First-principles data

Calculations on Cs2CuPbF6 (Fm-3m) (on the lattice of Cs2AgPbF6) with AM05+U+SOC yield a density of states within about 0.2 eV of the Fermi level of 0.369 states/eV per atom, a largest spin moment on one atom of 0.669 μB and a largest orbital moment on one atom, in size of 0.117 μB. With r2SCAN+D3(BJ)-ATM, we obtain for HgHfCl6 (R-3) a volume of 25.1 Å³ per atom. With WC, we obtain for delta′-niobium(III) nitride (P6$_{3}$/mmc) a volume of 10.6 Å³ per atom. In the lab, it shows a volume of 10.55 Å³/atom (diffraction). Calculations on Zn$_{3}$CoN (P4/mmm) with RPA@PBEsol (remark: doubtful: it includes the strain energy of another functional's geometry) yield an energy of mixing from Co4N and Zn4N in the Pm-3m structure of -5.814 meV/atom. With vdW-DF-C09, we obtain for YLa$_{2}$Al$_{2}$ (Cmmm) a volume of 29.1 Å³ per atom. With HSE06, we obtain for InGaZnO4 (R3m) a calculated band gap of 3.01 eV. As measured, InGaZnO4 (R-3m) has a band gap of 3.27 eV (powder, optical gap). With GW (G0W0@r2SCAN), we obtain for MgAgCl$_{3}$ (P$\bar{3}$1m) a calculated smallest direct gap of 5.438 eV. With r²SCAN, we obtain for Li2O (Pnma) a static permittivity of 13.1. Experiment gives Li2O (Fm-3m) a static permittivity of 8.1 (single crystal, 298 K). Calculations on TaZn (P4/mmm) with r²SCAN yield a volume of 15.8 Å³ per atom. Calculations on LiScPb$_{2}$O$_{6}$ (R3) (uniaxial [11$\bar{2}$0] strain of +1.6%) with r2SCAN+rVV10 yield a volume of 12.5 Å³ per atom. Calculations on LaRhP (I4$_{1}$md) with HISS+SOC yield a density of states within about 0.2 eV of the Fermi level of 0.369 states/eV per atom. With r²SCAN, we obtain for wurtzite BP (P63mc) a lattice constant a of 3.188 Å, a lattice constant c of 5.290 Å, a density of 2.981 g/cm³, a mean distance to the nearest neighbour of 1.957 Å and a mean distance from P to its 4 nearest neighbours of 1.963 Å. Measurements on BP (sphalerite, F-43m) find a density of 2.97 g/cm³ (theoretical (X-ray) density).